First-principles data

At the PBEsol level, HfZrNb4C2N4 [C2/m] shows a volume of 11.1 Å³ per atom.
According to SevenNet-l3i5 (machine-learned potential), monoclinic Hf<sub>2</sub>ZrSnO<sub>8</sub> [Cm] has a volume of 14.4 Å³ per atom.
According to PET-MAD-S 1.6 (machine-learned potential), CaLa3Sn2 [P-3m1] has a volume of 31.5 Å³ per atom.
At the PBEsol level, rhombohedral Sn<sub>5</sub>SSe<sub>4</sub> [R-3m] shows a volume of 25.7 Å³ per atom.
At the PBEsol level, tetragonal K<sub>5</sub>Ca<sub>2</sub>P<sub>3</sub> [I4/mmm] shows a volume of 30.5 Å³ per atom.
According to PET-OMat-S (machine-learned potential), θ-CuGa<sub>2</sub> has a volume of 15.8 Å³ per atom. As measured, it has a volume of 15.59 Å³/atom (diffraction).
According to PET-OMat-S (machine-learned potential), pyrite-type NiAs2 [Pa-3] has a volume of 16.2 Å³ per atom. When it is measured, the volume is 16.01 Å³/atom (diffraction).
At the PBEsol level, SnGe2Se3 [Cm] shows a volume of 23.5 Å³ per atom.
According to optB88-vdW, cubic Al [Fm-3m] has a volume of 16.6 Å³ per atom. When Al (Fm-3m) is measured, the volume is 16.41 Å³/atom (diffraction).
At the revPBE+D3(BJ) level, anatase-type SnO<sub>2</sub> [I4<sub>1</sub>/amd] shows a volume of 14.2 Å³ per atom. Experiment gives SnO2 (P42/mnm) a volume of 11.92 Å³/atom (diffraction).
At the PET-MAD-S 1.6 (machine-learned potential) level, WTi₃CN [C2] shows a volume of 12.6 Å³ per atom.
According to PET-OMAD-S (machine-learned potential), cubic Nb [Im-3m] has a volume of 17.5 Å³ per atom. In the lab, Nb (Im-3m) shows a volume of 17.98 Å³/atom (diffraction).
At the CHGNet 0.3.0 (machine-learned potential) level, orthorhombic NaMgVO<sub>4</sub> [Cmcm] shows a volume of 12.4 Å³ per atom.
According to PBEsol, Hf2CrCN2 [I4mm] has a volume of 10.9 Å³ per atom.
According to PET-OMat-S+D3(BJ) (machine-learned potential), Sn3SSe5 [P31m] has a volume of 25.3 Å³ per atom.
At the PBEsol level, Pb4TeS3 [Pm-3m] shows a volume of 27.7 Å³ per atom.
According to PBE, tetragonal Al<sub>2</sub>SbAs [P-4m2] has a volume of 26.7 Å³ per atom.
According to LDA, CaMnO3 [Pnma] (remark: not the ground state) has a volume of 9.9 Å³ per atom.
At the PET-OMAD-S (machine-learned potential) level, rhombohedral Y<sub>2</sub>HfB<sub>6</sub> [R-3m] shows a volume of 11.1 Å³ per atom.
At the r²SCAN level, orthorhombic TaVO<sub>5</sub> [Pmn2<sub>1</sub>] shows a volume of 12.9 Å³ per atom. Measurements on TaVO5 (Pnma) find a volume of 16.19 Å³/atom (diffraction).
At the r²SCAN level, orthorhombic RbKBaSr<sub>5</sub> [Amm2] shows a volume of 63.4 Å³ per atom.
According to r²SCAN, orthorhombic TiNbGe<sub>4</sub> [F222] has a volume of 16.0 Å³ per atom.
According to MACE-MPA-0+D3(BJ) (machine-learned potential), rhombohedral YInO<sub>3</sub> [R32] has a volume of 14.0 Å³ per atom. In experiments on YInO3 (P63cm), the volume is 13.86 Å³/atom (diffraction).
At the PET-OMat-S (machine-learned potential) level, tetragonal SrFe<sub>2</sub>As<sub>2</sub> [I4/mmm] shows a volume of 18.4 Å³ per atom. In the lab, it shows a volume of 19.04 Å³/atom (diffraction).